Simulation summary

In the lab, unstrained BaTiO3 (tetragonal, P4mm) shows a smallest direct gap of 3.13 eV (single crystal, 298 K, from k^2 extrapolation, optical absorption edge). orthorhombic BTO (BaTiO<sub>3</sub>) (space group Amm2) ((100) in-plane biaxial strain of +2%, no out-of-plane cell relaxation) was studied in DFT-r2SCAN, where its calculated smallest direct gap equals 3.426 eV.

Measurements on unstrained BN (P63/mmc) find a volume of 9.04 Å³/atom (diffraction). hexagonal boron nitride (+1% uniaxial deformation along [0001]) was studied in rev-vdW-DF2, where its volume equals 9.0 Å³/atom.

Within PET-MAD-S 1.6 (machine-learned potential), cubic ScAl<sub>3</sub>N<sub>4</sub> (space group Pm-3m) (+2% uniaxial deformation along [110]) is found to have a volume of 9.3 Å³/atom.

silicon-III was studied in EDIP (force field), where its frequency of the lowest Γ-point optical mode (negative values denote imaginary frequencies) equals 97.08 cm^-1.

Within DFT-PBEsol, trigonal In<sub>2</sub>AlP<sub>3</sub> (space group P3m1) is found to have a transverse acoustic velocity v<sub>T</sub> in polycrystalline form of 2.961 km/s and a θ<sub>D</sub>^el of 342.4 K.

Within DFT-PBE, orthorhombic Ta<sub>2</sub>GeTe (space group Imm2) ((010)-plane biaxial strain: +1.5%) is found to have a mean density of states in a window of roughly ±0.2 eV centred on E<sub>F</sub> of 0.248 states/eV per atom, a Fermi-surface average of v<sub>F</sub> of 3.850 10⁵ m/s, a strain energy E<sub>s</sub> of 5.924 meV atom⁻¹ and a mean in-plane normal stress in the tension-positive convention of 3.105 GPa.

Within GW (G0W0 from PBEsol), hexagonal LiBaAs (space group P-6m2) ((0001)-plane biaxial strain: -2.4%) is found to have a calculated smallest direct gap of 1.061 eV.

Within DFT-PBE, RuCoNi2Si8 (space group P2/m) (-3% biaxial strain in the (001) plane) is found to have a mean density of states in a window of roughly ±0.4 eV centred on E<sub>F</sub> of 0.259 states/eV per atom.

Within PBE+D3(BJ), trigonal vanadium diselenide (VSe<sub>2</sub>) (space group P-3m1) (remark: not the ground state) is found to have a volume of 18.8 Å³/atom.

Experiment gives GaN (F-43m) a static permittivity of 9.4 (zincblende, 300 K). Within PBE+D3(BJ)-ATM, zinc-blende gallium(III) nitride (space group F-43m) is found to have a static dielectric constant of 10.7.

Measurements on Ag (Fm-3m) find a shear modulus of 27 GPa, a Young's modulus of 80 GPa (fcc), a C11 of 130.5 GPa (A1, single crystal, 77 K, adiabatic) and a C12 of 92 GPa (cubic, 298 K). fcc elemental silver was studied in DFT-PBE, where its mean density of states in a window of roughly ±0.2 eV centred on E<sub>F</sub> equals 0.275 states/eV per atom, its Fermi-surface average of v<sub>F</sub> equals 13.94 10⁵ m/s, its G<sub>H</sub> equals 27.42 GPa, its isotropic Young's modulus in the Voigt–Reuss–Hill (VRH) scheme equals 74.73 GPa, its C<sub>11</sub> equals 110.6 GPa and its C<sub>12</sub> equals 81.06 GPa.

Within HSE06@PBE, monoclinic GeCSe<sub>4</sub> (space group Cc) ([100]–[010] shear strain: +1.12%) is found to have a calculated E<sub>gap</sub> of 2.00 eV.